Simulation summary

rhombohedral GeN$_2$Zn (R3m)
functional: PET-OMAD-S+D3(BJ) (machine-learned potential)
volume: 11.3 Å³/atom
experiment: GeN2Zn (Pna21): volume 11.40 Å³/atom (diffraction)

monoclinic Mg$_2$O$_8$SiSn$_2$ (C2/m)
functional: rigid-ion Morse (force field)
volume: 11.6 Å³/atom

trigonal Cu$_2$GaInO$_4$ (P$\bar{3}$m1), +0.5% uniaxial strain along [0001]
functional: MACE-MPA-0+D3(BJ) (machine-learned potential)
volume: 12.7 Å³/atom

Sb2O5 (P21/c), -0.8% biaxial strain in the (100) plane
functional: PET-MAD-S 1.6 (machine-learned potential)
volume: 11.4 Å³/atom
experiment: unstrained Sb2O5 (C2/c): volume 11.37 Å³/atom (diffraction)

rhombohedral MoNa$_2$O$_6$Ti (R3)
functional: PBE
volume: 11.8 Å³/atom

monoclinic NbO$_5$Ta (P2/m), -0.75% biaxial strain in the (001) plane
functional: PBEsol
volume: 13.7 Å³/atom

trigonal AsGa$_6$N$_3$P$_2$ (P31m)
functional: LDA
volume: 15.5 Å³/atom

trigonal Al$_2$As$_2$GaP (P3m1)
functional: PET-OMAD-S (machine-learned potential)
volume: 22.0 Å³/atom

monoclinic HgMg$_7$Te$_8$ (Pm)
functional: PBEsol
volume: 33.5 Å³/atom

trigonal AgCl$_6$Cs$_2$Sc (P$\bar{3}$m1)
functional: PBEsol
volume: 28.6 Å³/atom

orthorhombic NbZr2HfO8 (Pmm2), under biaxial strain of +2.4% in the (001) plane
functional: PET-OMat-S (machine-learned potential)
volume: 11.8 Å³/atom

CaF2-type In$_2$Pt
functional: PET-OMat-S (machine-learned potential)
volume: 22.5 Å³/atom
experiment: volume 21.37 Å³/atom (diffraction)

tetragonal MoO$_6$W (P4mm), +1.6% uniaxial strain along [100]
functional: BLYP
volume: 14.9 Å³/atom

α-Ag$_3$O$_4$V, +1.5% biaxial strain in the (001) plane
functional: r2SCAN
volume: 14.7 Å³/atom
experiment: unstrained Ag3O4V (C2/c): volume 14.55 Å³/atom (153 K, diffraction)

rhombohedral CNTi$_2$ (R$\bar{3}$m)
functional: vdW-DF2
volume: 10.5 Å³/atom

monoclinic Cd$_3$GeIn$_2$O$_8$ (Cm)
functional: PBEsol
volume: 13.5 Å³/atom

TiO2-II (Pbcn), -0.5% uniaxial strain along [001]
functional: LDA
volume: 9.9 Å³/atom
experiment: unstrained TiO2 (P42/mnm): volume 10.41 Å³/atom (diffraction)

rhombohedral CGeSiSn (R3m)
functional: LDA
volume: 16.7 Å³/atom

monoclinic Al$_6$AsP$_4$Sb (Cm)
functional: PBEsol
volume: 22.1 Å³/atom

orthorhombic O$_2$PbSTi (Pmm2)
functional: PBEsol
volume: 15.9 Å³/atom

Cl (Fmmm), at 2 GPa
functional: LDA
volume: 19.8 Å³/atom
experiment: Cl (Cmce) at ambient pressure: volume 27.89 Å³/atom (55 K, diffraction)

NiMn2Zn (P4/mmm)
functional: revPBE
volume: 13.4 Å³/atom

Ga3Al4P4As3 (R3m)
functional: MACE-MPA-0 (machine-learned potential)
volume: 21.9 Å³/atom

triclinic K$_4$O$_4$Pb (P$\bar{1}$)
functional: PBE
volume: 22.3 Å³/atom
experiment: volume 20.79 Å³/atom (diffraction)

tetragonal Au$_2$Sc (I4/mmm)
functional: r2SCAN
volume: 18.3 Å³/atom

monoclinic CdHgS$_2$ (Cm)
functional: PET-MAD-S 1.6 (machine-learned potential)
volume: 25.8 Å³/atom

monoclinic CN$_2$Ta$_3$ (C2/m), -0.5% uniaxial strain along [100]
functional: PET-OMAD-S (machine-learned potential)
volume: 10.7 Å³/atom

delafossite AgO$_2$Rh
functional: WC
volume: 12.7 Å³/atom

orthorhombic Au$_4$In$_7$Sb (Amm2)
functional: PBEsol
volume: 23.7 Å³/atom

tetragonal Au$_2$Cl$_6$CsLi (I$\bar{4}$m2), at 1.5 GPa
functional: PET-OMat-S (machine-learned potential)
volume: 28.2 Å³/atom

tetragonal Gd$_2$O$_8$SiW (I$\bar{4}$)
functional: SevenNet-0+D3(BJ) (machine-learned potential)
volume: 12.1 Å³/atom

tetragonal AlRuTi$_2$ (P4/mmm)
functional: PET-OMat-S (machine-learned potential)
volume: 15.4 Å³/atom